Computed values

HSE06 gives lutetium orthoaluminate (P6_3cm) a formation energy per atom of -3.38 eV per atom.
PBE predicts that LiBeN (P2_1/c) has a bulk modulus K of 93 GPa.
HSE06 gives Bi2CrO6 (I-42m) a calculated lowest direct bandgap of 3.50 eV.
r2SCAN gives Pr3ScBi5 (P6_3/mcm) a bulk modulus K of 57 GPa.
PBE predicts that Li2BeSiO4 (Pc) has a formation energy per atom of -2.62 eV per atom.
HSE06 predicts that KAgH2 (I-42d) has a cell volume per atom of 16.4 A^3/atom.
PBE predicts that Gd3Ni2 (C2/m) has a cell volume per atom of 23.2 A^3/atom. When it is measured, the volume is 23.18 Å³/atom (293 K, diffraction).
r²SCAN+rVV10 predicts that RbRuOF4 (P21/m) has a calculated lowest direct bandgap of 1.29 eV.
r2SCAN predicts that Bi4NiCoO8 (P4/n) has a maximum local magnetic moment of 1.46 μB and a spontaneous magnetization of 0.00 T.
r2SCAN gives KCu3O2 (C2/c) a net magnetic moment μ of 0.00 μ_B/atom.
r2SCAN predicts that Li9MoTc7O32 (Amm2) has a partial charge on oxygen from Bader analysis of -0.92 e.
r²SCAN+U predicts that Na2Ni3O6(O2) (P-1) has a formation energy per atom of -0.98 eV per atom.
PBE gives CrPd (Cmcm) a net magnetic moment μ of 0.00 μ_B/atom.
PBE gives Mn3FeSb4 (P-3m1) a net magnetic moment μ of 1.19 μ_B/atom.
HSEsol gives K2SeBr2Cl4 (I4/m) a net magnetic moment μ of 0.00 μ_B/atom.
r2SCAN gives GeNb2O7 (C2) a calculated VBM–CBM gap of 3.02 eV.